DFT results

We ran r²SCAN+U on SnVF5 (space group Ima2) and found that its calculated direct gap Eg^dir is 1.88 eV. We ran HSE06 on CsRa2Cl5 (space group #140) and found that its calculated direct gap Eg^dir is 6.42 eV. When CsVF3 (space group R-3m) is calculated with HSE06, the calculated direct gap Eg^dir is 4.02 eV, the D_calc is 4.56 g cm⁻³ and the ΔE vs. competing phases is -22 meV/atom. We ran r²SCANh on Ca2LaH7 (space group R3m) and found that its calculated direct gap Eg^dir is 2.76 eV, its D_calc is 2.96 g cm⁻³ and its ΔE vs. competing phases is 49 meV/atom. We ran HSE06 on NiCoPt2O6 (space group Cmmm) and found that its calculated direct gap Eg^dir is 2.70 eV and its D_calc is 9.58 g cm⁻³. When LiRuF6 (space group #148) is calculated with HSE06, the calculated direct gap Eg^dir is 3.71 eV. We ran HSE06 on ilmenite-type lithium tantalate (space group #148) and found that its calculated direct gap Eg^dir is 6.14 eV. Experimentally, LiTaO3 (R3c) has a smallest direct gap of 4.9 eV (298 K). We ran HSE06 on RbCoGe2O6 (space group #146) and found that its calculated direct gap Eg^dir is 5.09 eV. We ran HSE06 on CdWCl6 (space group #187) and found that its calculated direct gap Eg^dir is 1.81 eV. When zircon-type holmium orthovanadate is calculated with HSE06 (remark: 4f levels left out), the calculated direct gap Eg^dir is 4.48 eV. Experiment gives it a band gap of 3.79 eV (optical absorption). When (C2H2N4)(Cl2) (space group #2) is calculated with HSE06, the calculated direct gap Eg^dir is 2.93 eV. When BiAu2Br5 (space group #87) is calculated with HSE06, the calculated direct gap Eg^dir is 2.07 eV. When CsScF4 (space group #123) is calculated with r²SCAN+rVV10, the calculated direct gap Eg^dir is 6.60 eV. We ran HSE06 on Cs2CuAuBr6 (space group I4/mmm) and found that its calculated direct gap Eg^dir is 0.92 eV. When Rb2AuRhCl6 (space group #225) is calculated with HSE06, the calculated direct gap Eg^dir is 1.69 eV. When RbCdZrF7 (space group #63) is calculated with HSE06, the calculated direct gap Eg^dir is 7.55 eV. We ran HSE06 on Li2MgS2 (space group #164) and found that its calculated direct gap Eg^dir is 4.89 eV and its D_calc is 2.13 g cm⁻³. We ran HSE06 on lithium zinc silicate (space group #7) and found that its calculated direct gap Eg^dir is 6.07 eV. We ran HSE06 on LiScS2 (space group #10) and found that its calculated direct gap Eg^dir is 2.23 eV. We ran HSE06 on rhombohedral tin telluride and found that its calculated direct gap Eg^dir is 0.34 eV. In the lab, SnTe (Fm-3m) shows a band gap of 0.18 eV. We ran HSE06 on Na4TiS4 (space group #121) and found that its calculated direct gap Eg^dir is 3.54 eV. When potassium azide (space group #10) is calculated with HSE06, the calculated direct gap Eg^dir is 5.02 eV. When LiBe4B3N6 (space group #164) is calculated with HSE06, the calculated direct gap Eg^dir is 3.27 eV. When CsTlHfO3 (space group #63) is calculated with HSE06, the calculated direct gap Eg^dir is 4.07 eV. We ran r²SCAN+rVV10 on Ag3CuF6 (space group #87) and found that its calculated direct gap Eg^dir is 0.57 eV. When CuGaSnSe4 (space group I-4) is calculated with r²SCAN+rVV10, the calculated direct gap Eg^dir is 0.78 eV. We ran r²SCAN+U on Lu2CoMoO6 (space group #11) and found that its calculated direct gap Eg^dir is 1.64 eV. When YAuSe2 (space group #58) is calculated with HSE06, the calculated direct gap Eg^dir is 2.08 eV. When K2PdTe2 (space group #71) is calculated with PBE, the calculated direct gap Eg^dir is 1.07 eV. We ran r2SCAN on GeN2H2 (space group I-42d) and found that its calculated direct gap Eg^dir is 3.74 eV. When Y(OH)2Cl (space group #11) is calculated with HSE06, the calculated direct gap Eg^dir is 6.20 eV. When K2Hg3O4 (space group #12) is calculated with r2SCAN, the calculated direct gap Eg^dir is 2.20 eV.